Calculated properties

In experiments on BaBiO3 (R-3), the volume is 16.58 Å³/atom (diffraction). Calculations on rhombohedral barium bismuthate with r²SCAN yield a volume of 16.6 Å³/atom.

Calculations on Ti2BiAs [P63/mmc] with OFR2 yield a volume of 19.5 Å³/atom.